At the GFN1-xTB (tight binding) level, ZrSSe (P-3m1) (remark: doubtful: it relaxed to a cell whose proportions differ from the given one's by over 8%) shows a C33 of 55.79 GPa, a C44 of 8.13 GPa and a Poisson's ratio (Voigt–Reuss–Hill average) of 0.327.
At the PBEsol+D3 level, MgCdTe2 (R3m) shows a C33 of 61.46 GPa, a C44 of 9.84 GPa, a Poisson's ratio (Voigt–Reuss–Hill average) of 0.371, an aggregate compressional wave velocity V_P of 3.423 km s⁻¹, a polycrystalline shear wave velocity of 1.550 km s⁻¹ and a Debye characteristic temperature from elastic data of 161.6 K.
As measured, ZnO (P63mc) has a C33 of 209 GPa (hexagonal 6 mm, single crystal, 298 K) and a C44 of 42.47 GPa. According to PW91, wurtzite zinc monoxide (P6_3mc) has a C33 of 206.2 GPa and a C44 of 37.42 GPa.
According to GFN1-xTB (tight binding), Ag3CuCl2Br2 (R-3m) has a C33 of 82.38 GPa and a C44 of 19.51 GPa.
In experiments on CuGaTe2 (I-42d), the longitudinal speed of sound is 3.985 km/s (polycrystal, ultrasonic pulse-echo), the transverse speed of sound is 2.115 km/s (polycrystal, ultrasonic pulse-echo) and the Debye temperature is 183 K (chalcopyrite). According to PBEsol, chalcopyrite copper gallium ditelluride has a C33 of 79.75 GPa, a C44 of 35.47 GPa, a Poisson's ratio (Voigt–Reuss–Hill average) of 0.298, an aggregate compressional wave velocity V_P of 3.922 km s⁻¹, a polycrystalline shear wave velocity of 2.103 km s⁻¹ and a Debye characteristic temperature from elastic data of 233.7 K.
Measurements on SiO2 (P3221) find a C33 of 105.75 GPa (quartz, trigonal, single crystal, 298 K), a C44 of 58 GPa (α quartz, single crystal), a Poisson's ratio of 0.077 (quartz), a longitudinal speed of sound of 5900 m/s (quartz), a transverse speed of sound of 4.09 km/s (295 K, Voigt-Reuss-Hill average of measured elastic constants) and a Debye temperature of 563 K (from elastic constants, acoustic-resonance spectroscopy). At the PBE level, alpha-quartz SiO2 (P3221) shows a C33 of 106.3 GPa, a C44 of 56.52 GPa, a Poisson's ratio (Voigt–Reuss–Hill average) of 0.125, an aggregate compressional wave velocity V_P of 6.165 km s⁻¹, a polycrystalline shear wave velocity of 4.036 km s⁻¹ and a Debye characteristic temperature from elastic data of 563.4 K.
According to PBE, Ca2AlTaO6 (P4/mmm) has a C33 of 293.6 GPa, a C44 of 83.62 GPa, a Poisson's ratio (Voigt–Reuss–Hill average) of 0.256, an aggregate compressional wave velocity V_P of 7.642 km s⁻¹, a polycrystalline shear wave velocity of 4.377 km s⁻¹ and a Debye characteristic temperature from elastic data of 634.6 K.
According to PBE, GaAlPSb (P3m1) has a C33 of 131.6 GPa, a C44 of 28.53 GPa, a Poisson's ratio (Voigt–Reuss–Hill average) of 0.250, an estimated Vickers hardness (empirical correlation) of 5.460 GPa, an aggregate compressional wave velocity V_P of 5.126 km s⁻¹ and a polycrystalline shear wave velocity of 2.960 km s⁻¹.